Simulation summary

compound	space group	system	theory	result	measured
beta-platinic oxide	Pnnm	-	HSE06	V/N 10.6 Å³ per atom	-
CaLa3V4O12	P-42m	double counting: following, kelvin: 600	PBEsol+DMFT at 600 K	DMFT magnetic-ion character of the band-edge states (lesser of the two edge values, 0 if there is no gap or a broad band defines it) 0.0 %	-
KLaO2	Fd-3m	-	r2SCAN	net magnetic moment μ 0.00 μB per atom	-
CsKZrF6	F-43m	-	r2SCAN0	net magnetic moment μ 0.00 μB per atom	-
AgMgScF6	Imma	-	r2SCAN	V/N 16.1 Å³ per atom	-
Mn2GeP	Pmma	-	r2SCAN	net magnetic moment μ 1.57 μB per atom	-
Ac6Mn4P4O7	P-4m2	-	r2SCAN	net magnetic moment μ 0.00 μB per atom	-
Au3Cd4	I-43d	-	r2SCAN	calculated electronic band gap 0.00 eV	-
manganese(IV) oxide	P21/c	-	r2SCAN	maximum atomic magnetic moment μ_max 2.38 μ_B; magnetization 0.00 T; energy advantage of parallel spin alignment over the best alternative arrangement -46 meV per magnetic atom	MnO2 (rutile, P42/mnm): ordered moment 2.34 μB (for Mn, neutron scattering)
Li3AuC4	I4/mmm	-	r2SCAN	ε∞ (r2SCAN) 3.74	-
Rb2FeF4	I4/mmm	-	PBEsol	formation energy from the elements -2.39 eV/atom	-
LiCaBi	P63/mmc	-	r2SCAN	net magnetic moment μ 0.00 μB per atom	-